Simulation summary

With hybrid DFT (HSE06), we obtain for rhombohedral LuInSe$_{2}$ (R3m) (-0.5% biaxial strain in the (0001) plane) (remark: without LO-TO splitting) a top optical phonon of 168 cm⁻¹. With DFT-PBEsol, we obtain for orthorhombic Sc$_{3}$Se$_{2}$S (Immm) (+2% uniaxial strain along [001], other dimensions held) (remark: without LO-TO splitting) a top optical phonon of 364 cm⁻¹. With DFT (r2SCAN), we obtain for trigonal In$_{4}$Bi (P$\bar{3}$m1) (-1.6% uniaxial strain along [1-100]) (remark: without LO-TO splitting) a top optical phonon of 111 cm⁻¹. Calculations on cubic LiScNiSi (F$\bar{4}$3m) (-1.2% biaxial strain in the (001) plane) with rev-vdW-DF2 (remark: without LO-TO splitting) yield a top optical phonon of 458 cm⁻¹. With SevenNet-0 (machine-learned potential), we obtain for L12 TiIr$_{3}$ (remark: without LO-TO splitting) a top optical phonon of 168 cm⁻¹. Calculations on α-BeO (+2% biaxial strain in the (10-10) plane) with DFT (r2SCAN) (remark: without LO-TO splitting) yield a top optical phonon of 871 cm⁻¹. Measurements on unstrained BeO (bromellite, P63mc) find a highest zone-centre phonon of 1097 cm⁻¹ (Raman). Calculations on monoclinic RhTeS$_{2}$ (C2/m) (+1.6% biaxial strain in the (001) plane) with HISS (remark: without LO-TO splitting) yield a top optical phonon of 381 cm⁻¹. Calculations on monoclinic Li$_{2}$HgSnSeTe$_{3}$ (Cm) (+2.4% uniaxial strain along [010]) with DFT (r2SCAN) (remark: without LO-TO splitting) yield a top optical phonon of 348 cm⁻¹. Calculations on monoclinic Ag$_{2}$Ga$_{2}$S$_{3}$Te (C2) (-3% biaxial strain in the (001) plane) with hybrid DFT (HSE06) (remark: without LO-TO splitting) yield a top optical phonon of 364 cm⁻¹. With PET-OMat-S (machine-learned potential), we obtain for trigonal Au$_{2}$Ga$_{2}$Sn (P$\bar{3}$m1) (remark: without LO-TO splitting) a top optical phonon of 144 cm⁻¹. Calculations on tetragonal ordered InP$_{0.2}$As$_{0.8}$ (I$\bar{4}$m2) (-1.2% biaxial strain in the (001) plane) with GFN1-xTB (tight binding) (remark: without LO-TO splitting) yield a top optical phonon of 342 cm⁻¹. Calculations on tetragonal NiCuIn$_{4}$ (P4/mmm) (at 6 GPa) with DFT (r2SCAN) (remark: without LO-TO splitting) yield a top optical phonon of 219 cm⁻¹. Calculations on SrH2PbO2BrCl (Cm) (+3% uniaxial strain along [100], other dimensions held) with DFT (r2SCAN) (remark: without LO-TO splitting) yield a top optical phonon of 3762 cm⁻¹. With DFT (r2SCAN), we obtain for LiGeNO (Pmmn) (remark: without LO-TO splitting) a top optical phonon of 768 cm⁻¹. Calculations on tetragonal CaNi$_{4}$GeP$_{2}$ (P4/mmm) with DFT-PBEsol (remark: without LO-TO splitting) yield a top optical phonon of 367 cm⁻¹. Calculations on tetragonal Rb$_{2}$AuH$_{5}$ (I4mm) (on the lattice of Cs2AuH5) with DFT (r2SCAN) (remark: without LO-TO splitting) yield a top optical phonon of 2058 cm⁻¹. With DFT-PBEsol, we obtain for rhombohedral Y$_{2}$ScInN$_{4}$ (R3m) (remark: without LO-TO splitting) a top optical phonon of 586 cm⁻¹. With DFT-PBEsol, we obtain for trigonal Cd$_{3}$SSe$_{2}$ (P31m) (remark: without LO-TO splitting) a top optical phonon of 271 cm⁻¹. Calculations on monoclinic Sn$_{5}$Te (C2/m) with DFT-PBEsol (remark: without LO-TO splitting) yield a top optical phonon of 101 cm⁻¹. With PET-MAD-S 1.6 (machine-learned potential), we obtain for La3Sn2Ga (P-3m1) (remark: without LO-TO splitting) a top optical phonon of 128 cm⁻¹. With DFT (r2SCAN), we obtain for rhombohedral Ni$_{3}$C (R$\bar{3}$c) (-1% uniaxial strain along [11-20]) (remark: without LO-TO splitting) a top optical phonon of 691 cm⁻¹. With vdW-DF-C09, we obtain for monoclinic BiSI (P2$_{1}$/m) (remark: without LO-TO splitting) a top optical phonon of 248 cm⁻¹. Experiment gives BiSI (orthorhombic paraelectric, Pnma) a highest zone-centre phonon of 285 cm⁻¹ (film, Raman). With GFN1-xTB (tight binding), we obtain for rhombohedral BN (+2% biaxial strain in the (0001) plane) (remark: without LO-TO splitting) a top optical phonon of 1140 cm⁻¹. Measurements on unstrained BN (rhombohedral, ABC stacking, R3m) find a highest zone-centre phonon of 1366 cm⁻¹ (powder, Raman spectroscopy). Calculations on orthorhombic RhGe$_{2}$ (Pnnm) with DFT-PBEsol (remark: without LO-TO splitting) yield a top optical phonon of 256 cm⁻¹.